ordered Cs0.5Rb0.5F (space group P4/mmm) by revPBE → electron effective mass 0.45 m0
defect chalcopyrite Ga2CdSe4 by DFT-PBEsol → electron effective mass 0.13 m0 [experiment: electron mass = 0.14 m_e (single crystal, 13 K, analysis of measured exciton spectra)]
ScLaO3 (space group P3m1) by DFT-PBE → electron effective mass 1.04 m0
ordered Hg0.5Zn0.5S (space group P63mc), under an applied pressure of 4.5 GPa by DFT-PBE → electron effective mass 0.08 m0
ZrO2 (space group Pca21), +1% biaxial strain in the (100) plane by DFT-PBEsol (remark: doubtful) → electron effective mass 1.72 m0
ScPb2NbO6 (space group Pmm2), +1.6% uniaxial strain along [010], other dimensions held by TPSS (remark: doubtful) → electron effective mass 0.85 m0
SrC2N2Se2 (space group C2/c), -2.4% [001] uniaxial strain by DFT-PBEsol (remark: doubtful) → electron effective mass 1.46 m0
ZrSiO4 (space group Pmma) by DFT (r2SCAN) → electron effective mass 0.95 m0
ordered CdS0.5Se0.5 (space group R3m), biaxially strained by +0.5% in the (0001) plane by WC → electron effective mass 0.07 m0
Zn6SeTe5 (space group P3m1), +2% uniaxial strain along [1-100] by vdW-DF-cx → electron effective mass 0.12 m0
cinnabar HgTe, +2% (0001) biaxial strain, out-of-plane dimension fixed by DFT-PBE → electron effective mass 0.51 m0 [experiment: unstrained HgTe (zincblende, F-43m): electron mass = 0.03 m_e (300 K, density-of-states)]
Sr3AsSb (space group Pm-3m), at 0.5 GPa by PBEsol+D3(BJ) (remark: doubtful: the gap is so narrow that the bands may be inverted) → electron effective mass 0.03 m0
Cs3Bi (space group Fm-3m) by DFT (r2SCAN) → electron effective mass 0.16 m0
SnGe2SiO8 (space group Pm), -4.5% [010] uniaxial strain by DFT-PBEsol → electron effective mass 0.29 m0
β-NaFeO2-type MgSiN2, +3% (010) biaxial strain, out-of-plane dimension fixed by DFT-PBEsol → electron effective mass 0.33 m0
ZnSn3O4 (space group I4mm), -1% uniaxial strain along [001] by PBE+D3(BJ) → electron effective mass 0.32 m0